Calculated properties

At the r2SCAN+D3(BJ) level, ordered Mg0.5Hg0.25Zn0.25Te0.5Se0.5 (Pmm2, no. 25) shows an effective mass of electrons of 0.14 mₑ. At the r2SCAN+D3(BJ) level, MoVS2Se2 (P3m1) (at 3 GPa) shows a change in cell volume of -5.437 %. At the HSE06+D3(BJ) level, ordered Zr0.5Ti0.5Te2 (C2/m, no. 12) (+2.4% uniaxial strain along [100], other dimensions held) shows a calculated energy gap of 0.00 eV. At the DFT (PBEsol) level, Mg3Ir2PdIn3 (P-62m) shows a formation energy from the elements of -0.30 eV atom⁻¹. At the r2SCAN meta-GGA level, In5GaAsPSb4 (Cm, no. 8) shows a wavenumber of the lowest-lying optical phonon at the Brillouin zone centre (negative if imaginary) of 34.32 cm-1. At the optB88-vdW level, LaIr (C2/m) shows a volume per atom of 28.8 Å³/atom. At the DFT (PBEsol) level, BeAg2SnTe4 (I-4) shows an effective mass of electrons of 0.18 mₑ. At the r2SCAN meta-GGA level, Zn2PbSeS3 (Cm, no. 8) shows an effective mass of electrons of 0.17 mₑ. According to PET-OMAD-S (machine-learned potential), chalcopyrite CdGeP2 (I-42d) has a VRH shear modulus G of 33.28 GPa, an E_Hill of 86.46 GPa, a C11 of 105.4 GPa, a C12 of 58.05 GPa, a C13 of 56.42 GPa and a C33 of 94.34 GPa. At the r2SCAN meta-GGA level, Ca2AgAu (Fm-3m, no. 225) shows an average DOS within approximately ±0.2 eV of the Fermi level of 0.691 states/eV per atom, an average v_F of 6.509 10⁵ m/s, a VRH shear modulus G of 19.52 GPa, an E_Hill of 51.59 GPa, a C11 of 70.03 GPa and a C12 of 37.14 GPa. At the HSE06+D3 level, TiS3 (P21/m, no. 11) shows a calculated energy gap of 1.05 eV. As measured, it has a band gap of 0.9 eV (77 K, photocurrent spectroscopy). According to r2SCAN meta-GGA, CdB2O4 (Cccm) (-1.6% uniaxial strain along [100]) has an ε(0) of 10.2.